{"formula": "Hf3Zr3Al6C10", "sg": "P3m1, No. 156", "case": "at 10 gigapascals", "xc": "PBE", "V/N [Å³ per atom]": 11.6}
{"formula": "Mo6C5", "sg": "C2/m", "case": "+0.8% biaxial strain in the (001) plane", "xc": "PBE", "V/N [Å³ per atom]": 11.5}
{"formula": "Zn2GeSe3", "sg": "P3m1, No. 156", "xc": "LDA", "V/N [Å³ per atom]": 24.2}
{"formula": "Fe2MnPt3Ni2", "sg": "Pmmm", "xc": "MACE-MPA-0 (machine-learned potential)", "V/N [Å³ per atom]": 13.5}
{"formula": "Ge2SeTe", "sg": "P4/mmm, No. 123", "case": "at 0.5 gigapascals", "xc": "LDA", "V/N [Å³ per atom]": 23.1}
{"formula": "Cd5ZnS5Se", "sg": "P2, No. 3", "case": "uniaxial [001] strain of -3%", "xc": "Stillinger-Weber (force field)", "V/N [Å³ per atom]": 24.1}
{"formula": "Hf2SnGeO8", "sg": "Immm", "case": "at 10 GPa", "xc": "PBEsol", "V/N [Å³ per atom]": 11.2}
{"formula": "CaCu5", "sg": "P6/mmm, No. 191", "xc": "r2SCAN", "V/N [Å³ per atom]": 14.7}
{"formula": "Cu6TaVSe8", "sg": "P-4m2, No. 115", "case": "biaxially strained by +2% in the (001) plane", "xc": "MACE-MPA-0 (machine-learned potential)", "V/N [Å³ per atom]": 23.8}
{"formula": "ZrAl2Sn", "sg": "Pmm2, No. 25", "case": "uniaxial [100] strain of -2%", "xc": "PET-OMat-S (machine-learned potential)", "V/N [Å³ per atom]": 20.1}
{"formula": "BaSe3 (barium triselenide)", "sg": "P-421m, No. 113", "xc": "vdW-DF-cx", "V/N [Å³ per atom]": 27.4, "experiment": "volume 28.15 Å³/atom (diffraction)"}
{"formula": "Ag2Cu2In3Sn", "sg": "Pmm2, No. 25", "xc": "PBE", "V/N [Å³ per atom]": 20.3}
{"formula": "HfNbN2", "sg": "P4/mmm", "xc": "PBEsol", "V/N [Å³ per atom]": 11.0}
{"formula": "SrNiSnH", "sg": "P4/nmm", "xc": "LDA", "V/N [Å³ per atom]": 18.1}
{"formula": "ZnTe (zinc telluride)", "xc": "r2SCAN", "V/N [Å³ per atom]": 28.3, "experiment": "volume 28.22 Å³/atom (diffraction)"}
{"formula": "Ti5TaC4", "sg": "P3m1, No. 156", "xc": "PET-OMat-S (machine-learned potential)", "V/N [Å³ per atom]": 12.5}
{"formula": "HfZrO4", "sg": "Pc", "xc": "PBE", "V/N [Å³ per atom]": 11.5}
{"formula": "Sr2ZrTiO6", "sg": "P4mm, No. 99", "xc": "MACE-MPA-0 (machine-learned potential)", "V/N [Å³ per atom]": 13.7}
{"formula": "TiCoCuAl", "sg": "Pmmm, No. 47", "xc": "revPBE", "V/N [Å³ per atom]": 13.4}
{"formula": "W3Ag2", "sg": "Fmmm, No. 69", "case": "biaxially strained by +1.2% in the (100) plane", "xc": "PBEsol", "V/N [Å³ per atom]": 16.2}
{"formula": "Cd3S2Te", "sg": "P3m1, No. 156", "xc": "PBE", "V/N [Å³ per atom]": 29.2}
{"formula": "WRu", "sg": "P4/mmm, No. 123", "xc": "r2SCAN", "V/N [Å³ per atom]": 14.8}
{"formula": "Hf3ZrN2", "sg": "Amm2, No. 38", "case": "biaxially strained by +0.75% in the (100) plane", "xc": "PBE", "V/N [Å³ per atom]": 15.8}
{"formula": "Co2AgCu", "sg": "P-6m2", "xc": "LDA", "V/N [Å³ per atom]": 11.9}
{"formula": "Au3In", "sg": "Pmmn", "case": "+1.6% uniaxial strain along [100]", "xc": "PET-MAD-S 1.6 (machine-learned potential)", "V/N [Å³ per atom]": 18.7, "experiment": "unstrained Au3In (Pmmn): volume 17.98 Å³/atom (diffraction)"}
{"formula": "Fe2CoMn", "sg": "P4/mmm", "xc": "PBE", "V/N [Å³ per atom]": 11.3}
{"formula": "AgPb3", "sg": "I4/mmm, No. 139", "case": "biaxially strained by +0.75% in the (100) plane", "xc": "PBE", "V/N [Å³ per atom]": 28.7}
{"formula": "Hf6CN5", "sg": "P-3m1, No. 164", "xc": "PBEsol", "V/N [Å³ per atom]": 11.5}
{"formula": "Au5AgSn6", "sg": "P-3m1, No. 164", "xc": "vdW-DF", "V/N [Å³ per atom]": 26.2}
{"formula": "CoCu3", "sg": "Cmme, No. 67", "xc": "vdW-DF", "V/N [Å³ per atom]": 12.4}
{"formula": "AuCl (gold(I) chloride)", "sg": "P63/mmc, No. 194", "xc": "PBEsol", "remark": "doubtful: it relaxed to a cell whose proportions differ from the given one's by over 8%", "V/N [Å³ per atom]": 25.7}
{"formula": "Hf2ZrCN2", "sg": "Imm2", "xc": "PET-OMAD-S (machine-learned potential)", "V/N [Å³ per atom]": 11.8}